Simulation summary

Calculations on MgZnSSe (space group Pmm2) (+0.8% biaxial strain in the (010) plane) with HSE06@PBE yield a calculated minimum direct energy gap of 3.086 eV.
With vdW-DF, we obtain for rock-salt CaTe (space group Fm-3m) (-2% biaxial strain in the (111) plane) a calculated minimum direct energy gap of 2.806 eV.
Calculations on GaY3N4 (space group P-4m2, no. 115) with B3LYP yield a calculated minimum direct energy gap of 3.251 eV.
In experiments on BN (hexagonal layered, P63/mmc), the smallest direct gap is 6.36 eV (film, 300 K, photocurrent excitation spectroscopy). Calculations on boron nitride (BN) (space group F-43m, no. 216) (at 8 GPa) with GW (G0W0 from PBE) yield a calculated minimum direct energy gap of 11.18 eV.
With GW (G0W0 from PBE), we obtain for Li3P (space group Fm-3m) a calculated minimum direct energy gap of 4.376 eV.
In experiments on MgSe (F-43m), the band gap is 4.05 eV (zinc blende, 300 K). Calculations on zinc-blende magnesium selenide (space group F-43m, no. 216) with PBE yield a calculated minimum direct energy gap of 2.542 eV.
Experimentally, Si (phase not stated) has a smallest direct gap of 3.4 eV (4 K). Calculations on hexagonal diamond Si (space group P63/mmc) with PBEsol yield a calculated minimum direct energy gap of 0.962 eV.
With PBEsol+D3(BJ), we obtain for Al2InPAs2 (space group P3m1, no. 156) (-2.25% uniaxial strain along [1-100], other dimensions held) a calculated minimum direct energy gap of 0.883 eV.
In the lab, unstrained PbSe (rocksalt, Fm-3m) shows a smallest direct gap of 0.29 eV (300 K, direct). With HSE06@PBE, we obtain for rock-salt lead monoselenide (+4.5% uniaxial strain along [001], other dimensions held) a calculated minimum direct energy gap of 0.651 eV.
Calculations on CuAu-ordered GaAlN2 (space group P-4m2) (+1.6% biaxial strain in the (001) plane) with PBE yield a calculated minimum direct energy gap of 2.786 eV.
Experiment gives unstrained LiBaF3 (Pm-3m) a band gap of 9.8 eV. Calculations on barium lithium fluoride (LiBaF3) (space group Pm-3m, no. 221) (+3% uniaxial strain along [001], other dimensions held) with WC yield a calculated minimum direct energy gap of 6.360 eV.
When unstrained AlAs (F-43m) is measured, the smallest direct gap is 3.02 eV (at room temperature). With revPBE+D3(BJ), we obtain for aluminium arsenide (AlAs) (+1.5% uniaxial strain along [110]) a calculated minimum direct energy gap of 2.010 eV.